DFT results

Ge2Bi2Te5 (R3m)
functional: r2SCAN+rVV10
remark: doubtful: it includes the strain energy of another functional's geometry
formation energy: -0.14 eV atom⁻¹
measured: Ge2Bi2Te5 (P-3m1): formation enthalpy -210 kJ/mol, or -0.2418 eV/atom (powder, 298 K, EMF of concentration cells)

ordered Sn0.5Ge0.25Si0.25O2 (Pm), -3% biaxial strain in the (001) plane
functional: rigid-ion Morse (force field)
cell volume per atom: 10.0 Å³/atom

ordered In0.5Ga0.5As (P-4m2), on the lattice of InGaSb2
functional: MACE-MPA-0 (machine-learned potential)
Hill shear modulus: 22.07 GPa
VRH Young's modulus: 49.12 GPa
c11: 54.75 GPa
c12: -0.85 GPa
c13: 10.24 GPa
c33: 41.45 GPa

Ni4AgZn5 (P4/mmm)
functional: r2SCAN
density of states N(E) averaged over approximately EF ± 0.2 eV: 0.326 states/eV per atom

PbZnNCl (P3m1), -3% biaxial strain in the (0001) plane
functional: LDA
CBM effective mass: 0.29 m_e

AuTlMn3O8 (Cm)
functional: vdW-DF-cx
net magnetic moment μ: 0.62 μB/atom

MoFe2Al (I4/mmm), -4.5% biaxial strain in the (001) plane, other dimensions held
functional: r2SCAN
calculated energy gap: 0.00 eV

SiO2 (I4/mmm)
functional: Vashishta (force field)
cell volume per atom: 17.4 Å³/atom
measured: SiO2 (P3221): volume 12.57 Å³/atom (diffraction)

ordered GaP0.5As0.5 (Pm), Pm order with 56% unlike pairs
functional: SevenNet-l3i5 (machine-learned potential)
cell volume per atom: 22.1 Å³/atom

CoCu3 (Cmmm), +3% biaxial strain in the (001) plane
functional: MS2
net magnetic moment μ: 0.47 μB/atom

In3AlP2As2 (C2)
functional: rSCAN
remark: doubtful: it includes the strain energy of another functional's geometry
formation energy: -0.46 eV atom⁻¹

ordered NbS0.75Se0.75Te0.5 (P3m1)
functional: rev-vdW-DF2
cell volume per atom: 22.1 Å³/atom

ordered W0.5Mo0.5SSe (P-6m2), +3% biaxial strain in the (0001) plane, other dimensions held
functional: rev-vdW-DF2
strain energy per atom: 25.87 meV per atom
direction-averaged in-plane stress σip (positive for tension): 6.672 GPa

SnGeSi2O8 (P1), +0.5% biaxial strain in the (001) plane
functional: LDA
hole effective mass (harmonic mean over directions): 2.524 m_e
strain energy per atom: 0.101 meV per atom
direction-averaged in-plane stress σip (positive for tension): 0.237 GPa

SrSnSi2 (P4/mmm), at 0.5 GPa
functional: r2SCAN
cell volume per atom: 22.8 Å³/atom

MoCu (R-3m)
functional: PBE
density of states N(E) averaged over approximately EF ± 0.2 eV: 0.714 states/eV per atom
average band velocity magnitude at EF: 5.970 10⁵ m/s